First-principles data

PW91 predicts that O2PbSTi (P4mm, #99) (under 5 GPa) has a computed band gap of 0.8 eV. PBEsol+D3 gives AlB3N3P (Pmm2, #25) a computed band gap of 1.3 eV. DFT-PBE gives AlGaIn2P4 (R3m, #160) (ε_[11-20] = +1.2%, uniaxial) an electron effective mass of 0.10 electron masses. DFT-PBEsol predicts that In5N2P3 (Cm, #8) (remark: doubtful: it relaxed to a cell whose proportions differ from the given one's by over 8%) has a volume of 21 Å³ per atom. r2SCAN+rVV10 predicts that CdMnTe2 (P3m1, #156) (remark: not the ground state) has an electron effective mass of 0.10 electron masses. DFT-PBE gives antiperovskite InLu3N a formation energy of -1.0 eV per atom. PBE+D3(BJ) gives As2S3Sb2Te3 (C2/m, #12) a bulk modulus of 38 GPa. DFT-PBEsol predicts that CHfMoN (P3m1, #156) has a formation energy of -0.8 eV per atom. DFT-PBE predicts that Cs2NaBiI6 (Fm-3m) (+1.5% biaxial strain in the (111) plane) has an energy relative to the unstrained cell of 0.976 meV/atom and a mean in-plane stress, positive in tension of 0.224 GPa. Experiment gives unstrained CoLa2O4 (Cmce) an ordered moment of 2.9 μB (for Co). DFT-PBE gives K2NiF4-type CoLa2O4 (biaxial ε∥ = -1%, (110) plane) a density of states within about 0.2 eV of the Fermi level of 0.377 states/eV per atom, a spin polarisation near the Fermi level of -65.12 %, a largest spin moment on one atom of 1.439 μB, an energy relative to the unstrained cell of 1.916 meV/atom and a mean in-plane stress, positive in tension of -2.211 GPa. revTPSS predicts that a 2D sheet of As (uniaxial strain εyy = +2%, y in-plane and ⊥ shortest lattice vector) has an electron affinity of 3.8 eV. DFT (r2SCAN) gives AuNPTl (R3m, #160) (under 3 GPa) a density of states at the Fermi level of 0.629 states/eV per atom and a mean Fermi velocity of 5.339 10⁵ m/s. Measurements on CoFe (Pm-3m) find a volume of 11.66 Å³/atom (diffraction). DFT-PBEsol predicts that B2 CoFe (Pm-3m, #221) has a volume of 11 Å³ per atom. DFT (r2SCAN) gives CGe3Si2Sn2 (R3m, #160) a lattice constant a of 3.948 Å, a lattice constant c of 39.21 Å, a density of 4.927 g/cm³ and a mean distance to the nearest neighbour of 2.370 Å. PBE+U gives Cr3La2O9Y (P63cm, #185) a largest spin moment on one atom of 2.940 μB. PBE+D3(BJ) predicts that AlB3N6Sc2 (P-6, #174) has an electron effective mass of 1.23 electron masses. As measured, unstrained AgAlTe2 (chalcopyrite, I-42d) has a band gap of 2.35 eV. SCAN predicts that AgAlTe2 (I-42d, #122) (+2.25% biaxial strain in (001), no Poisson relaxation) has a computed band gap of 1.2 eV. DFT-PBE gives Er4InNi (F-43m, #216) a volume of 25 Å³ per atom. rigid-ion Morse (force field) predicts that ZrTi3O8 (C222) (+3% biaxial strain in the (010) plane) has a volume of 12 Å³ per atom. SevenNet-l3i5 (machine-learned potential) predicts that AsBi3Ga4 (Amm2, #38) has a volume of 31 Å³ per atom. DFT-PBEsol gives Cr2HfW2Zr (Imm2, #44) a density of states within about 0.2 eV of the Fermi level of 0.541 states/eV per atom. PBE0@PBE gives alpha-AsGaO4 (biaxial ε∥ = -1.5%, (11-20) plane) a computed smallest direct gap of 5.761 eV. In experiments on F2Zn (P42/mnm), the volume is 11.56 Å³/atom (293 K, diffraction). DFT-PBEsol predicts that rutile-type F2Zn has a volume of 12 Å³ per atom. DFT (r2SCAN) predicts that OSeTlY (Pmm2, #25) (biaxial ε∥ = -0.8%, (010) plane) has a computed smallest direct gap of 1.700 eV.